Calculated properties

| Compound | Space group | System | experiment | Functional | Vacuum work function [eV] |
|---|---|---|---|---|---|
| (110)-oriented Al2Cu2Fe surface | No. 139 | - | - | r²SCAN | 4.84 |
| MgHfPtZn | F-43m | (100) surface | - | r²SCAN | 3.48 |
| (221)-oriented Al2LiPt surface | No. 225 | - | - | r²SCAN | 3.78 |
| (0001)-oriented 2H-niobium diselenide surface | - | - | NbSe2 (P63/mmc): work function 5.9 eV | r2SCAN+rVV10 | 5.64 |
| (100)-oriented potassium bismuthate surface | No. 227 | - | - | r²SCAN | 3.07 |
| (001)-oriented La2Th surface | No. 139 | - | - | r2SCAN+rVV10 | 2.97 |
| (100)-oriented Ge2Sr5 surface | No. 15 | - | - | r²SCAN | 2.58 |
| (001)-oriented LaMnSi surface | No. 129 | - | LaMnSi (P4/nmm): work function 3.2 eV | r²SCAN | 2.40 |
| (100)-oriented Bi2Rh2Sr surface | No. 129 | - | - | r2SCAN+rVV10 | 3.79 |
| (11-20)-oriented AlB4ScTa2 surface | No. 194 | - | - | r²SCAN | 3.94 |
| Ba5Ni2Bi | I4/mcm | (112) surface | - | r²SCAN | 2.16 |
| (215)-oriented Mo2TaW2 surface | No. 139 | - | - | r²SCAN | 4.08 |
| (110)-oriented Hf2ReRh surface | No. 225 | - | - | r²SCAN | 4.40 |
| MnSi2 | Fddd | (001) surface | - | r²SCAN | 4.05 |
| (20-1)-oriented FeGe2Sc2 surface | No. 12 | - | - | r²SCAN | 3.24 |
| (001)-oriented MnP-type palladium monogermanide surface | - | - | - | r²SCAN | 4.62 |